Computed values

La4N2Se3 (C2/c), neutral point defect V(La), under lanthanum-rich conditions; r2SCAN+rVV10; defect formation enthalpy ΔHf: 8.15 eV
La7Ru3 (Pnma); r2SCAN+rVV10; rigidity modulus: 15 GPa; elastic modulus: 41 GPa
olivine-type CaYGaO4; DFT-HSE06; calculated minimum vertical gap between the valence and conduction bands: 5.37 eV
TiTaN (Pmn2_1); DFT-r2SCAN; mass density: 10.58 g/cm³; formation energy with respect to competing phases: 42 meV/atom; crystal binding energy relative to isolated atoms: 7.08 eV/atom; DOS at EF: 0.28 per eV per atom
delafossite YCuO2 (R-3m), point defect H(i); DFT-r2SCAN; binding energy Eb of one inserted H atom: -0.75 eV; volume change on inserting one H atom: 0.6 Å^3; change in total cell magnetisation on addition of one hydrogen atom: 1 Bohr magnetons
double perovskite Ba2YBiO6 (Fm-3m); G0W0@r2SCAN; calculated G₀W₀ quasiparticle band gap: 4.42 eV
aragonite-type LaBO3; DFT-r2SCAN; atomic volume: 12.4 Å3/atom [experiment: volume = 12.52 Å³/atom (diffraction)]
NiIr3 (I4/mmm); DFT-r2SCAN; magnetization M: 0.32 μB per atom
alpha-Bi2Mo3O12, point defect Cl(i); r2SCAN, against HSE06's band edges; donor depth below Ec: 2.13 eV; acceptor level above the VBM: 1.55 eV; ionisation energy of the defect's deepest level with respect to the closer band edge: 1.55 eV
AgCdInSe3 (C2221), (110) surface; r2SCAN+rVV10; γ_surf: 0.39 J m⁻²
ZnGaGeAs3 (Cm); r2SCAN+rVV10; ΔEf: -0.28 eV/atom
TaW (Cmmm), (111) surface plane; DFT-r2SCAN; γ_surf: 3.02 J m⁻²
L12 ScAl3, (110) surface plane; r2SCAN+rVV10; γ_surf: 1.73 J m⁻²
YBi3O6 (R-3), (14-50) surface; DFT-r2SCAN; γ_surf: 0.42 J m⁻²
CaPtTeO6 (P312); DFT-r2SCAN; rigidity modulus: 56 GPa; elastic modulus: 144 GPa
Li2Mg2Ag5 (P-1), (010) surface plane; DFT-r2SCAN; γ_surf: 0.78 J m⁻²